Benchmark for C6H16I2N2Pd (C2/c)

### Volume
| source | value | notes |
|---|---|---|
| r2SCAN+rVV10 | 10.64 Å³/atom | calculated |
| rVV10 | 10.75 Å³/atom | calculated |
| measured | 10.84 Å³/atom | 100 K, diffraction |